When NbIr (P4/mmm) is measured, a = 2.848, c = 3.863 Å (diffraction).
Q: What does r²SCAN give for NbIr [P4/mmm]?
A: The a-axis length is 2.861 Å and the unit-cell parameter c is 3.869 Å.

Experimentally, FeS2 (Pa-3) has a = 5.411 Å (pyrite, polycrystal, natural mineral in ore, XRD Rietveld refinement).
Task: estimate the vdW-DF2 result for pyrite FeS2 [Pa-3].
Answer: a-axis length 5.620 Å

Experimentally, In4Te3 (Pnnm) has a = 12.756, b = 15.63, c = 4.441 Å (diffraction, on the paper's own axes).
Task: estimate the PBE result for orthorhombic In4Te3 [Pnnm].
Answer: a-axis length 13.034 Å, b-axis length 16.050 Å and unit-cell parameter c 4.519 Å

When LuN (Fm-3m) is measured, a = 4.765 Å (rocksalt).
Task: estimate the AM05 result for cubic LuN [Fm-3m].
Answer: a-axis length 4.711 Å

As measured, SmFeO3 (Pnma) has a = 5.599 Å (301 K, synchrotron powder XRD, on the paper's own axes).
Task: estimate the PBEsol result for orthorhombic perovskite SmFeO3.
Answer: a-axis length 5.635 Å, b-axis length 7.607 Å and unit-cell parameter c 5.314 Å

Q: What does PBE0 give for Rb4Ge(P2S6)2 [C2/c]?
A: The a-axis length is 12.831 Å, the b-axis length is 8.368 Å, the unit-cell parameter c is 24.055 Å and the unit cell parameter beta is 101.93 °.

In the lab, Tl2S (R3) shows a = 12.2, c = 18.17 Å (distorted anti-CdI2 type, synthetic).
Q: What does LAK give for rhombohedral Tl2S [R3] (remark: it relaxed far from the starting structure)?
A: The a-axis length is 12.800 Å and the unit-cell parameter c is 20.026 Å.

As measured, BeI2 (I41/acd) has a = 12.19, c = 21.325 Å (diffraction).
Task: estimate the r²SCAN result for beta-BeI2.
Answer: a-axis length 12.701 Å and unit-cell parameter c 21.232 Å

As measured, TaCo2 (Fd-3m) has a = 6.761 Å (C15, 298 K).
Task: estimate the PBE result for cubic Laves phase TaCo2.
Answer: a-axis length 6.725 Å

In experiments on CaMgSiO4 (Pnma), a = 11.11, b = 6.389, c = 4.828 Å (diffraction, on the paper's own axes).
Q: What does r2SCAN+D3 give for monticellite (CaMgSiO4) [Pnma]?
A: The a-axis length is 11.031 Å, the b-axis length is 6.342 Å and the unit-cell parameter c is 4.799 Å.

Measurements on Ba3Tb2P4S16 (Pbcn) find a = 19.113, b = 10.261, c = 12.616 Å (293 K, diffraction, on the paper's own axes).
Q: What does revPBE give for orthorhombic Ba3Tb2P4S16 [Pbcn]?
A: The a-axis length is 19.835 Å, the b-axis length is 10.621 Å and the unit-cell parameter c is 13.018 Å.

Experiment gives ErBiW2O9 (Pnma) a = 32.112, b = 5.64, c = 3.958 Å (293 K, diffraction, on the paper's own axes).
Q: What does PBE give for orthorhombic ErBiW2O9 [Pnma]?
A: The a-axis length is 32.335 Å, the b-axis length is 5.693 Å and the unit-cell parameter c is 3.961 Å.

As measured, InTe (Fm-3m) has a = 6.18 Å (cubic rocksalt, 300 K, powder X-ray diffraction).
Task: estimate the HSE06 result for cubic InTe [Fm-3m].
Answer: a-axis length 6.222 Å

As measured, Ti2AlN (P63/mmc) has a = 2.994, c = 13.61 Å (H phase, hexagonal).
Task: estimate the LDA result for Ti2AlN [P63/mmc].
Answer: a-axis length 2.941 Å and unit-cell parameter c 13.411 Å

In the lab, TiCoSn (F-43m) shows a = 5.997 Å (diffraction).
Task: estimate the revPBE+D3 result for TiCoSn [F-43m].
Answer: a-axis length 5.858 Å

When CsH (Fm-3m) is measured, a = 6.38 Å (NaCl type (B1)).
Q: What does HSE06 give for rocksalt CsH [Fm-3m]?
A: The a-axis length is 6.390 Å.

Experiment gives KNO3 (Pnma) a = 5.41 Å (oP20, on the paper's own axes).
Task: estimate the PBE+D3 result for alpha-KNO3.
Answer: a-axis length 6.399 Å, b-axis length 5.448 Å and unit-cell parameter c 9.183 Å

Experiment gives CsGdZnTe3 (Cmcm) a = 4.416, b = 16.715, c = 11.699 Å (153 K, X-ray diffraction, on the paper's own axes).
Task: estimate the HSE06 result for orthorhombic CsGdZnTe3 [Cmcm].
Answer: a-axis length 4.470 Å, b-axis length 17.160 Å and unit-cell parameter c 11.837 Å

Measurements on YbTe (Fm-3m) find a = 6.37 Å (diffraction).
Q: What does PBEsol give for YbTe [Fm-3m]?
A: The a-axis length is 6.159 Å.

Experiment gives Na2O (Fm-3m) a = 5.55 Å (fluorite, X-ray diffraction).
Q: What does PBE0 give for Na2O [Fm-3m]?
A: The a-axis length is 5.505 Å.

Experiment gives LaAgSb2 (P4/nmm) a = 4.39, c = 10.84 Å (tetragonal high-temperature phase).
Task: estimate the LAK result for LaAgSb2 [P4/nmm].
Answer: a-axis length 4.477 Å and unit-cell parameter c 11.419 Å

In the lab, HoIr (Pm-3m) shows a = 3.383 Å (CsCl type).
Q: What does B3LYP give for cubic HoIr [Pm-3m]?
A: The a-axis length is 3.433 Å.

In experiments on Na2W2O7 (Cmce), a = 7.216, b = 11.899, c = 14.716 Å (diffraction, on the paper's own axes).
Q: What does LDA give for orthorhombic Na2W2O7 [Cmce]?
A: The a-axis length is 7.157 Å, the b-axis length is 11.601 Å and the unit-cell parameter c is 14.471 Å.

In the lab, Li2ZrO3 (C2/c) shows a = 5.427, b = 9.031, c = 5.423 Å (powder X-ray diffraction, on the paper's own axes).
Task: estimate the r2SCAN+D3 result for monoclinic Li2ZrO3 [C2/c].
Answer: a-axis length 5.302 Å, b-axis length 9.010 Å, unit-cell parameter c 5.351 Å and unit cell parameter beta 111.36 °